1. CuRb3Se2 [R-3c, rhombohedral]: HSE06 calculated minimum direct band gap 2.85 eV, calculated band gap in the presence of spin-orbit coupling 2.77 eV
2. CeLaO2Te [I4mm, tetragonal]: r2SCAN VB effective density of states at 300 K 1.6e+21 per cm³, valence-band separation Ev1 − Ev2 within the VBM spin channel 1.24 eV, absolute energy difference between the majority- and minority-spin VBMs 1.30 eV
3. ZnSc6P2 [P-62m, hexagonal]: r2SCAN magnetization 0.41 T, spin polarization at the Fermi level 54 %
4. WScRa2O6 [R-3m, rhombohedral]: r2SCAN+U shifted to the HSE06 gap calculated blueshift of the absorption onset from the bandgap 0.48 eV, lowest photon energy with direct absorption coefficient α_dir ≥ 10 μm⁻¹ 1.31 eV, direct absorption coefficient at 589 nm 1.7 per μm, η_max of an ideal 0.5 μm thick solar cell (direct transitions only) 14.6 %
5. C10H2Cl4F3NO2 [P-1, triclinic]: r2SCAN+rVV10 n(N 2p) per atom summed over filled states 3.5, barycentre of the filled part of the N 2p band referenced to the valence band edge Ev -5.63 eV, n(Cl 3p) per atom summed over filled states 5.0, barycentre of the filled part of the Cl 3p band referenced to the valence band edge Ev -2.85 eV, n(F 2p) per atom summed over filled states 5.3, barycentre of the filled part of the F 2p band referenced to the valence band edge Ev -5.59 eV
6. NiY2B4O10 [P2_1/c, monoclinic]: r2SCAN+U m*h (∥ [101]) 4.2 m₀, hole effective mass along the b axis 6.3 m₀, mh at 24° to [100] 9.8 m₀
7. KCrF3 [P4/mmm]: HSE06 largest sphere-integrated Cr moment magnitude 3.14 μB; vs measured: KCrF3 (monoclinic perovskite (I112/m), C2/m): ordered moment 3.34 μB (for Cr, 10 K, neutron powder diffraction)
8. CdHg3S4 [Pmn2_1, orthorhombic]: r2SCAN+rVV10 conduction-band effective mass 0.05 m₀
9. Tl3FeCl5 [I422]: r2SCAN+U+rVV10 second-order elastic constant C11 34.2 GPa, second-order elastic constant C12 14.8 GPa, second-order elastic constant C13 20.7 GPa, second-order elastic constant C33 34.0 GPa, second-order elastic constant C44 14.0 GPa, second-order elastic constant C66 10.0 GPa
10. ScNiRuGa [F-43m]: r2SCAN DOS(EF) 0.22 per eV per atom
11. SnInAg2Te4 [I-42m, tetragonal]: r2SCAN+rVV10 optical reflectivity R at 450 nm 29 %, optical reflectivity R at 550 nm 27 %, optical reflectivity R at 633 nm 26 %, optical reflectivity R at 650 nm 25 %
12. CuRh4Ta3 [Pmma, orthorhombic]: r2SCAN interband ε2 at 0.5 eV 103, interband ε2 at 0.75 eV 78, interband ε2 at 1 eV 48, interband ε2 at 1.25 eV 39, interband ε2 at 1.5 eV 34, interband ε2 at 2 eV 28
13. AuAgBaTe2 [Cmme, orthorhombic]: r2SCAN+rVV10 dE_g/dP -82.1 meV/GPa, calculated bandgap volume deformation potential αV 3.41 eV, calculated rate of change of the minimum vertical gap with the natural logarithm of volume 2.06 eV, bulk modulus (K) 41.6 GPa
14. NpS2O8 [C2/m, monoclinic]: r2SCAN+U m(Np) 2.70 μB
15. C13H15BrO3 [P2_1, monoclinic]: r2SCAN+rVV10 conduction-band effective mass 4.40 m₀
16. Zr3Ti3Ga2Si [P-62m]: r2SCAN ⟨V_Bader⟩(Zr) 16.8 Å^3, ⟨V_Bader⟩(Ti) 13.2 Å^3, ⟨V_Bader⟩(Ga) 24.7 Å^3, ⟨V_Bader⟩(Si) 24.8 Å^3